tetragonal ordered In0.2Ga0.4Al0.4P (I-4m2) by HSE06 => calculated smallest direct gap 2.053 eV
Li2BeSiTe4 (I-4) by HISS => calculated smallest direct gap 2.879 eV, hole mass (harmonic mean over directions) 0.368 m_e, shear modulus (Hill average) 17.52 GPa, Young's modulus (Hill average) 45.04 GPa, elastic constant C11 53.61 GPa, elastic constant C12 19.96 GPa
WC-type ZrSe (P-6m2) by LAK => density of states within about 0.2 eV of the Fermi level 0.085 states/eV per atom
tetragonal Zr5Zn (P4/mmm) by PET-MAD-S 1.6 (machine-learned potential) => bulk modulus 80 GPa
rhombohedral ordered HgS0.25Se0.5Te0.25 (R3m) by PBEsol+D3(BJ) => energy of formation -0.16 eV/atom
trigonal CaMg2PAs (P3m1) by HSE06 => bulk modulus 58 GPa
rhombohedral Na4HgSb2 (R-3m) by r²SCAN => mean lattice thermal conductivity at 300 K 1.149 W/(m K), lattice thermal conductivity across the c axis at 300 K 1.239 W/(m K), lattice thermal conductivity along the c axis at 300 K 0.969 W/(m K), mean lattice thermal conductivity at 300 K with a single isotope of each element 1.151 W/(m K)
SiGe (P-6m2) by LDA => volume 20.7 Å³/atom
monoclinic Ca4PBiBr2 (P2/m) by WC => calculated band gap 0.72 eV
tetragonal TiNbZr4Zn6 (I4/mmm) by HSE06 (remark: doubtful: the cell and its end members may not have kept one structure) => energy of mixing from TiZr2Zn3 and NbZr2Zn3 in the P4/mmm structure 6.873 meV/atom
monoclinic Y4Sc2C3 (C2/m) by HSE06 => density of states within about 0.2 eV of the Fermi level 0.510 states/eV per atom, shear modulus (Hill average) 38.81 GPa, Young's modulus (Hill average) 98.89 GPa, Poisson's ratio (Hill average) 0.274, longitudinal speed of sound in a polycrystal 5.465 km/s, transverse speed of sound in a polycrystal 3.049 km/s
tetragonal Mg2GeO4 (I-42m) by rigid-ion Morse (force field) (remark: doubtful: it relaxed to a cell whose proportions differ from the given one's by over 8%; without LO-TO splitting) => top optical phonon 848 cm-1; vs expt.: Mg2GeO4 (Fd-3m): highest zone-centre phonon 777 cm⁻¹ (powder, Raman)